Computed values

r2SCAN+U gives barium iron oxide (BaFeO3) in P-3m1 a magnetic moment of 0.00 μB per atom. Experimentally, BaFeO3 (cubic perovskite, Pm-3m) has a saturation moment per atom of 0.7 μB (powder, in a saturating field, magnetisation).
r²SCAN gives NaErSe2 in R-3m (remark: 4f moments left out) a magnetic moment of 0.00 μB per atom.